DFT results

We ran DFT-r2SCAN on Cs2CdZnF6 (Fm-3m) and found that its V/N is 16.3 Å³ per atom. We ran DFT (LDA) on As2Se3 (arsenic triselenide) (P-3m1, No. 164) (external pressure of 4 GPa) and found that its V/N is 20.7 Å³ per atom. In the lab, As2Se3 (P21/c) at ambient pressure shows a volume of 25.93 Å³/atom (diffraction). When Bi2VSbO8 (I-4, No. 82) (external pressure of 10 GPa) is calculated with DFT-r2SCAN, the V/N is 12.4 Å³ per atom. We ran DFT-r2SCAN on BaMg2O3 (Immm, No. 71) and found that its V/N is 13.2 Å³ per atom. When Zr2SnGeO8 (Cmmm, No. 65) is calculated with DFT-PBEsol, the V/N is 11.8 Å³ per atom. We ran DFT-HSE06 on TaNb4Mo (Cmmm, No. 65) and found that its V/N is 17.4 Å³ per atom. We ran DFT-PBEsol on Lu3TaN4 (Cmmm) and found that its V/N is 12.1 Å³ per atom. When CaAlAs (I4/mmm, No. 139) is calculated with DFT-HSE06, the V/N is 21.6 Å³ per atom.